Calculated properties

Task: estimate the BLYP result for TiRh3 in Pm-3m (-1.5% uniaxial strain along [111]).
Answer: volume 15 Å³ per atom
Experimentally, unstrained TiRh3 (Pm-3m) has a volume of 13.96 Å³/atom (diffraction).

Task: estimate the r2SCAN meta-GGA result for SnIrTiLi in #216.
Answer: volume 15 Å³ per atom

Task: estimate the r2SCAN+rVV10 result for PbGe$_{2}$Br$_{6}$ in #12.
Answer: volume 31 Å³ per atom

Q: What does DFT (PBEsol) give for Mo (biaxially strained by +0.8% in the (111) plane)?
A: The volume is 15 Å³ per atom.
Experiment gives unstrained Mo (Im-3m) a volume of 15.57 Å³/atom (diffraction).